Calculated properties

r²SCAN run on α-O2Te finished: volume per atom = 15 Å3/atom [experiment: volume 14.70 Å³/atom (diffraction)]
HSE06 run on BMo2 [No. 162] (remark: doubtful: it includes the strain energy of another functional's geometry) finished: formation energy per atom = -0.1 eV per atom [experiment: BMo2 (tetragonal, I4/mcm): formation enthalpy -106.8 kJ/mol]
PBEsol run on CdIn4P4S [No. 160], -1% biaxial strain in the (0001) plane finished: me* = 0.06 m_e
MACE-MPA-0 (machine-learned potential) run on Be4FeGe [No. 216] finished: G_Hill = 99.22 GPa, E_Hill = 254.9 GPa, elastic stiffness constant C11 = 353.1 GPa, elastic stiffness constant C12 = 119.4 GPa, elastic stiffness constant C44 = 88.94 GPa, Voigt-Reuss-Hill Poisson ratio ν_VRH = 0.285